PBEsol predicts that AgIn (P-6m2) (-2% uniaxial strain along [11-20]) has a unit cell dimension c of 4.540 Å, a crystal density of 9.270 g/cm^3, a ⟨dNN⟩ of 2.916 Å, a smallest first-neighbour distance of indium of 2.916 Å, a longest In bond length in the first coordination shell of 3.216 Å and a mean lateral strain ε_lat of 1.059 %.
PW91 predicts that AgBiPCl (Pmn21) has a computed bandgap energy of 0.7 eV.
PBE predicts that InGaPSb (Pmm2) (biaxially strained by -1.6% in the (001) plane) has a longest In bond length in the first coordination shell of 2.792 Å and an out-of-plane strain normal to (001) of 1.488 %.
PBE+U predicts that Ba3Ni2WO9 (P63/mmc) has a formation energy per atom of -2.3 eV per atom.
PBEsol gives Pt3Fe (Cmmm) (biaxially strained by +1.5% in the (001) plane) a volume of 15 Å3/atom. When unstrained Pt3Fe (Pm-3m) is measured, the volume is 14.42 Å³/atom (diffraction).
PBE+U predicts that Ba3CaCo2O6 (Cm) has a formation energy per atom of -2.4 eV per atom.
PBE0@PBE predicts that Cs4ZnCl6 (Im-3m) (under 3 GPa pressure) has a computed smallest valence-to-conduction band gap at the same k-point of 6.231 eV.
revTPSS predicts that CsCl-type TiRh has a computed bandgap energy of 0.0 eV. In experiments on TiRh (phase not stated), the band gap is 0 eV (a metal, no gap).
SCC-DFTB (tight binding) predicts that open-framework Si (Si24) (Cmcm) has a shear modulus (VRH average) of 49.57 GPa, a Young's modulus (Voigt–Reuss–Hill average) of 124.5 GPa, a relative energy E_rel (reference: C2/m structure) of 31.23 meV/atom, a νH of 0.256 and a calculated Vickers hardness (empirical relation) of 7.485 GPa. As measured, Si (Fd-3m) has a shear modulus of 66.2 GPa, a Young's modulus of 162 GPa and a Vickers hardness of 12 GPa. As measured, Si (diamond cubic, Fd-3m) has a Poisson's ratio of 0.28 (300 K, (100) orientation).
LDA predicts that Au (Fm-3m) has a compression modulus of 195 GPa. Experimentally, it has a bulk modulus of 173.2 GPa (fcc, 293 K).
PBEsol gives Fe2CoNi2 (I4mm) (remark: doubtful) a density of states N(E) averaged over approximately EF ± 0.2 eV of 0.968 states/eV per atom and a spin polarization around the Fermi energy of -49.38 %.
PBEsol gives c-HfO2 (under 4 GPa pressure) a lattice constant a of 5.019 Å, a crystal density of 11.06 g/cm^3, a ⟨dNN⟩ of 2.173 Å and a mean distance d_avg of the 8 nearest atoms from the Hf site of 2.173 Å. Experiment gives HfO2 (cubic, Fm-3m) at ambient pressure a density of 10.43 g/cm³. Experiment gives HfO2 (fluorite, Fm-3m) at ambient pressure a = 5.12 Å.